At the HSE level, Hf₃SiO₈ (space group I4̄2m, tetragonal) shows a theoretical band gap of 6.32 eV.
According to revTPSS, MnFeB (space group Fmmm, orthorhombic) has an energy of formation of -0.38 eV per atom.
According to r²SCAN, Be₆BCl₃F₁₂(213̄1) surface (space group R3m, rhombohedral) has a surface energy of 0.36 J/m².
At the HSE level, MnGe₂O₆ (space group P4₂/mnm, tetragonal) shows a bulk modulus in HSE06 of 257 GPa, a shear modulus in HSE06 of 151 GPa and a Young's modulus in HSE06 of 378 GPa.
At the the study of a defect (r2SCAN, against HSE06's band edges) level, Mg at the Al position (MgAl) in chalcopyrite silver aluminum disulfide (space group I4̄2d, tetragonal) shows a defect's formation energy in mid-gap, under the growth that favours it of 0.11 eV.
According to r²SCAN, brannerite-type zinc metavanadate has a volume of 11.1 Å³ per atom. Experiment gives ZnV2O6 (C2) a volume of 11.07 Å³/atom (diffraction).
At the r²SCAN level, Mg₃Pt₅Be (space group P6̄2m, hexagonal) shows a net moment of 0.00 μB per atom.
According to r²SCAN, ScPd₆Sn(100) surface (space group P4/mmm, tetragonal) has a surface energy of 1.50 J/m².
According to r²SCAN, Cs₃Ir₈O₁₆ (space group C2/m, monoclinic) has a mean surface energy of the equilibrium shape of 0.41 J/m², a share of the equilibrium shape on its main form of face of 71 %, a flatness of the equilibrium shape of 4.75, an elongation of the equilibrium shape of 1.05 and a formation energy of a 5 nm particle of -0.874 eV per atom.
According to r²SCAN, Hf₄Mo₄Re₃Cu (space group P3m1, trigonal) has a density of 13.85 g/cm³, an energy above competing phases of 58 meV/atom, a cohesive energy of 6.43 eV/atom and a states at Fermi level of 0.74 per eV per atom.
According to r2SCAN+rVV10, the (001) surface of AgGaSe2 (space group P-4m2) has a surface energy of 0.48 J/m².
According to HSE06, as a correction to r2SCAN+rVV10, a (0001) slab of Mn(SO₄)(SeO₃) (space group P3̄, trigonal) has an ionisation energy by HSE06 of 10.69 eV and an electron affinity by HSE06 at the most stable face of 8.12 eV.